Calculated properties

* Ni₃CuIrTa in R3m, No. 160: DFT (r2SCAN) volume per atom 12.1 Å³ per atom
* Au₄YLa(110) slab in P4/mmm, No. 123, 10.6 Å film: DFT-PBEsol average DOS within approximately ±0.2 eV of the Fermi level 0.478 states/eV per atom
* AuPd₂Hf(110) slab in P4/mmm, No. 123, 9.7 Å film: r²SCAN+SOC (remark: doubtful: it includes the strain energy of another functional's geometry) specific surface energy 1.38 J/m^2
* Sc4RhNi2 in R-3m: DFT (r2SCAN) volume per atom 17.8 Å³ per atom
* AlZn₂Ba₂(010) slab in C2/m, No. 12, 9.9 Å film: optB88-vdW average DOS within approximately ±0.2 eV of the Fermi level 0.698 states/eV per atom
* AlRhZrMg in F4̄3m, No. 216: hybrid DFT (HSE06) theoretical maximum gap around the Fermi energy 0.924 eV, theoretical HOMO-LUMO energy gap ΔEHL 0.924 eV
* Hg₈Mg₂S₂Te₇Se in Pm, No. 6: PET-MAD-S 1.6 (machine-learned potential) vt (polycrystal) 1.337 km s⁻¹, Debye temperature derived from elastic moduli 140.5 K
* MnSr₃N₃ in Cmcm, No. 63: hybrid DFT (HSE06) theoretical maximum gap around the Fermi energy 1.388 eV, theoretical HOMO-LUMO energy gap ΔEHL 1.388 eV, maximum site-projected spin moment 1.883 μB
* Ti₁₃Ba₂O₂₂ in Cmce, No. 64, C_O (site 5 of 7), 1 in 44: DFT (r2SCAN) substitution energy 4.84 eV
* InAlP2 in Cm: PET-MAD-S 1.6 (machine-learned potential) formation energy per atom -0.54 eV per atom
* NbRuIr2 in P4/mmm, Ni substituting for Ir, 1 in 16: DFT (r2SCAN) average DOS within approximately ±0.4 eV of the Fermi level 0.657 states/eV per atom
* Ni2Cu2Al3 in I4mm: r²SCAN+rVV10 average DOS within approximately ±0.4 eV of the Fermi level 0.338 states/eV per atom
* NiDySb₂ in P4/nmm, No. 129: DFT-PBEsol total magnetic moment per atom 1.18 μB per atom
* AlNi₂Ti₂(100) slab in P4/mbm, No. 127, 10.1 Å film: vdW-DF-cx (remark: doubtful: it includes the strain energy of another functional's geometry) specific surface energy 2.80 J/m^2
* Bi2Se3 in P21/m: DFT-PBEsol volume per atom 30.4 Å³ per atom; vs lab value: Bi2Se3 (R-3m): volume 28.38 Å³/atom (diffraction)
* ZrHf₆N₇ in C2/m, No. 12, Zr_Hf⁰ (site 3 of 3), 42-atom cell: r²SCAN+SOC average DOS within approximately ±0.4 eV of the Fermi level 0.301 states/eV per atom